Calculated properties

| compound | symmetry | case | method | remark | calculated E_gap [eV] | expt. |
|---|---|---|---|---|---|---|
| Ta2Nb4CN2 | C2 | +0.5% uniaxial strain along [001] | PBE | - | 0.0 | - |
| Hf3 O8 Sn1 | No. 38 | - | LDA+U | - | 2.8 | - |
| S1 Se1 W1 | No. 164 | -2.4% axial strain in the [11̄00] direction | WC | - | 0.7 | S1 Se1 W1 (P3m1): optical gap = 1.84 eV (film, 1 layer, photoluminescence band centre) |
| InAlO3 | R32 | -3.6% biaxial strain in the (10-10) plane, other dimensions held | HSE06@PBE | - | 4.4 | - |
| Ba2 O9 Sr1 Ti3 | No. 38 | biaxially strained by +1.6% in the (001) plane, cell otherwise fixed | PBEsol | - | 2.0 | - |
| Sb4SeTe5 | R-3m | -1.5% biaxial strain in the (001) plane | PBE+D3(BJ) | - | 0.0 | - |
| Al2 La1 Lu1 O6 | No. 14 | in the unit cell of YLuAl₂O₆ | HSE03 | - | 4.8 | - |
| arsenic pentaselenide | No. 43 | in the unit cell of P₂Se₅ | HSE03 | - | 0.9 | - |
| O6 Pb1 Sr1 Ti2 | No. 38 | - | HSE06 | - | 3.5 | Pb0.5Sr0.5TiO3 (alloy): optical gap = 3.55 eV (film) |
| ordered NaAlS₀.₅Se₁.₅ | No. 156 | - | vdW-DF2 | - | 0.0 | - |
| Co1 Nb2 Ru1 | No. 123 | - | optB86b-vdW | not the ground state | 0.0 | - |
| Pr2CuO4 | I4/mmm | +3.6% shear strain between [100] and [001] | LDA (VWN) | - | 0.0 | - |
| Cu5 Na3 O4 | No. 8 | - | PBE | - | 0.8 | - |
| Ge2 Mg1 O6 Sn3 | No. 99 | - | rev-vdW-DF2 | - | 1.4 | - |
| Sb2 Sn1 Te4 | - | two-dimensional crystal, +2.4% in-plane biaxial strain | r2SCAN | - | 0.6 | - |
| Al2 Ba3 Hf3 O2 | No. 115 | - | r2SCAN+rVV10 | - | 0.0 | - |